Computed values

orthorhombic ordered Cd₀.₆Hg₀.₄S₀.₈Te₀.₂ (space group Imm2, No. 44), +1.5% equibiaxial strain in (100) / PET-MAD-S 1.6 (machine-learned potential) / volume per atom: 27.8 Å³/atom
rhombohedral ordered CdS₀.₂Se₀.₆Te₀.₂ (space group R3m, No. 160) / HSEsol / volume per atom: 28.4 Å³/atom
cubic ScZrRuFe (space group F-43m, No. 216), -1.5% equibiaxial strain in (001) / DFT (PBEsol) / volume per atom: 15.3 Å³/atom
tetragonal Hf₃Zn₂In (space group P4/mmm, No. 123) / DFT (PBEsol) / volume per atom: 18.5 Å³/atom
monoclinic ordered Mo₀.₂₅W₀.₇₅O₃ (space group Pm, No. 6) / HSE06 hybrid DFT / volume per atom: 13.9 Å³/atom
La3SnC (space group I4mm) / MACE-MPA-0 (machine-learned potential) (remark: doubtful: it relaxed to a cell whose proportions differ from the given one's by over 8%) / volume per atom: 28.7 Å³/atom
rhombohedral BaTiO₃, under 15 GPa / rigid-ion Morse (force field) / volume per atom: 11.9 Å³/atom [measured: BaTiO3 (R3m) at ambient pressure: volume 12.84 Å³/atom (diffraction)]
tetragonal Hf₂Pd₃Ag (space group P4mm, No. 99), uniaxial strain ∥ [001]: -0.5% / HSE06 hybrid DFT / volume per atom: 17.3 Å³/atom
tetragonal ordered In₀.₈Al₀.₂P₀.₈As₀.₂ (space group I-4m2, No. 119), under 1 GPa / rMS-RPBEl / volume per atom: 25.2 Å³/atom
rhombohedral Hf₂S₃ (space group R-3m, No. 166) / r²SCAN+rVV10 / volume per atom: 20.1 Å³/atom
rhombohedral PtRu (space group R-3m, No. 166) / r2SCAN meta-GGA / volume per atom: 14.4 Å³/atom
half-Heusler ScPtSn / DFT-LDA / volume per atom: 20.6 Å³/atom [measured: ScPtSn (P-62c): volume 19.13 Å³/atom (diffraction)]